Calculated properties

With DFT-HSE06, we obtain for AuPN₂ (space group I4̄2d) a calculated E_g of 1.74 eV.
With DD-RSH-CAM with spin-orbit coupling, we obtain for Sb₄Se₃S₃ (space group Pmc2₁) a calculated E_g of 1.37 eV. In the lab, Sb4Se3S3 (alloy, Pnma) shows a band gap of 1.33 eV (nanostructure, optical absorption).
With DFT-HSE06, we obtain for Tl₂MgTe₂ (space group Ibam) a calculated E_g of 1.80 eV.
With DFT-r2SCAN, we obtain for chalcopyrite CuAlSe₂ a calculated E_g of 1.51 eV. When it is measured, the band gap is 2.71 eV (chalcopyrite).
With DFT-r2SCAN, we obtain for Sc₂Rh₃In (space group R3̄m) a calculated E_g of 0.00 eV.
Calculations on BaHfN₂ (space group P4/nmm) with DFT-r2SCAN yield a calculated E_g of 1.65 eV. When it is measured, the band gap is 2.17 eV (polycrystal, optical absorption edge).
Calculations on AgPS₃ (space group C2/m) with DFT-HSE06 yield a calculated E_g of 2.34 eV.
With DFT-HSE06, we obtain for Sr₃CaS₄ (space group Cmmm) a calculated E_g of 3.41 eV.
With DFT-HSE06, we obtain for ZnBeTe₂ (space group I4̄2d) a calculated E_g of 2.81 eV.
Calculations on Bi3SbS6 (space group P21/m) with DFT-HSE06 yield a calculated E_g of 1.85 eV.
Calculations on Ba₄AlSi₃ (space group Pmm2) with DFT-r2SCAN yield a calculated E_g of 0.00 eV.
Calculations on BaLa2ZnO5 (space group I4/mcm) with DFT-HSE06 yield a calculated E_g of 4.65 eV. Experimentally, BaLa2ZnO5 (I4/mcm) has an optical gap of 4.7 eV (roughly, from a Tauc plot for an indirect gap, at an unstated temperature, by diffuse reflectance, on a powder).